DFT-PBE gives cubic ZrO2 (Fm-3m) a volume of 11 Å³ per atom. Experimentally, it has a volume of 10.99 Å³/atom (diffraction).
PET-OMAD-S (machine-learned potential) gives Bi₂V₃Sc₃ (Amm2) (at 2 GPa) a volume of 19 Å³ per atom.
PET-OMat-S (machine-learned potential) predicts that PbCu₂NP (P4/mmm) (at 4 GPa) has a volume of 16 Å³ per atom.
DFT-PBE predicts that Pb₅Si₃C₂ (Cm) has a volume of 24 Å³ per atom.
DFT (r2SCAN) predicts that TiRh (P4/mmm) has a volume of 15 Å³ per atom. In the lab, it shows a volume of 14.60 Å³/atom (diffraction).
DFT-PBEsol gives Zn₂Hg₃CdO₆ (P3m1) (at 12 GPa) a volume of 13 Å³ per atom.
DFT-PBEsol gives ordered W₀.₂₅Mo₀.₇₅ (C2/m) (chemically ordered, Immm) a volume of 15 Å³ per atom.
DFT-PBE gives A15 V3Pb (Pm-3n) (+1.6% uniaxial strain along [111]) a volume of 16 Å³ per atom. Measurements on unstrained V3Pb (Pm-3n) find a volume of 15.04 Å³/atom (diffraction).
PET-OMat-S (machine-learned potential) gives NiFe₄ (Fmmm) ((001)-plane biaxial strain: -1%) a volume of 11 Å³ per atom.
PET-OMAD-S (machine-learned potential) gives ordered Ta₀.₅Nb₀.₅C (P-6) ((10-10)-plane biaxial strain: -3%) a volume of 12 Å³ per atom.
DFT-PBEsol predicts that InGaAl2N4 (P-42m) (+1.6% uniaxial strain along [001]) has a volume of 12 Å³ per atom.
DFT-PBE gives BaAg₄SrO₄ (C2) a volume of 20 Å³ per atom.
DFT-PBEsol gives ErNbO₄ (erbium niobate) (I-4m2) ((001)-plane biaxial strain: +3%) a volume of 15 Å³ per atom.
DFT (LDA) predicts that Pb2MgIrO6 (Fm-3m) has a volume of 12 Å³ per atom.
DFT (r2SCAN) predicts that Zn₃Cd₂SeTe₄ (R3m) has a volume of 30 Å³ per atom.
PET-OMat-S (machine-learned potential) gives Au4InGe (P-6m2) a volume of 19 Å³ per atom.